Calculated properties

r2SCAN meta-GGA gives SnNi5 (#12) (spin polarization neglected) a volume per atom of 11.9 Å^3/atom.

r2SCAN meta-GGA predicts that CuY2Ge6 (#38) (-1% strain applied along the [010] axis) has a volume per atom of 19.3 Å^3/atom.

sX-LDA gives TlRhNbLi (#216) a volume per atom of 15.5 Å^3/atom.

DFT (PBEsol) predicts that MgPb3S4 (#123) (+3% isotropic strain within the (001) plane) has a volume per atom of 25.3 Å^3/atom.

r2SCAN meta-GGA gives Cu2Au3 (#164) (+3.6% strain applied along the [11-20] axis) a volume per atom of 16.4 Å^3/atom.

rVV10 predicts that C4H4N6S2 (C2/c) (at 2 GPa) has a volume per atom of 10.4 Å^3/atom. Experiment gives C4H4N6S2 (C2/c) at ambient pressure a volume of 11.82 Å³/atom (293 K, diffraction).

rev-vdW-DF2 predicts that La2Na2SbCl5 (#139) has a volume per atom of 33.8 Å^3/atom.

r2SCAN meta-GGA gives NiCoGeSi (#6) (-1% isotropic strain within the (001) plane) a volume per atom of 12.2 Å^3/atom.

PET-MAD-S 1.6+D3(BJ) (machine-learned potential) predicts that Sb2STe2 (#10) (+2% strain applied along the [010] axis) has a volume per atom of 30.2 Å^3/atom.

DFT (PBEsol) gives ordered Hf0.25Zr0.25Ti0.5PdCuGa (#121) (under an applied pressure of 5 GPa) a volume per atom of 14.2 Å^3/atom.

r2SCAN meta-GGA gives MgSnCd2O4 (#44) a volume per atom of 17.0 Å^3/atom.

DFT (PBEsol) gives TaRhCu2Ni2 (Imm2) a volume per atom of 12.1 Å^3/atom.

SevenNet-0 (machine-learned potential) predicts that CaCuOS (P4/nmm) has a volume per atom of 19.1 Å^3/atom.

r2SCAN meta-GGA gives NbTl2O3F (#107) (-0.5% strain applied along the [100] axis) a volume per atom of 16.9 Å^3/atom.

r2SCAN meta-GGA predicts that CaSnF6 (Fm-3m) has a volume per atom of 18.8 Å^3/atom.

PET-OMat-S (machine-learned potential) predicts that HfSiSe (#129) (+2% isotropic strain within the (100) plane) has a volume per atom of 18.9 Å^3/atom. As measured, unstrained HfSiSe (P4/nmm) has a volume of 18.27 Å³/atom (diffraction).